How well do first-principles methods describe C2H2N2S2 (Pbca)?

### Volume
| source | value | notes |
|---|---|---|
| HSE06+D3(BJ) | 14.04 Å³/atom | calculated |
| r2SCAN+D3(BJ) | 14.05 Å³/atom | calculated |
| LDA | 12.8 Å³/atom | calculated |
| rVV10 | 13.99 Å³/atom | calculated |
| r2SCAN+D3(BJ)-ATM | 14.2 Å³/atom | calculated |
| experiment | 14.53 Å³/atom | 296 K, diffraction |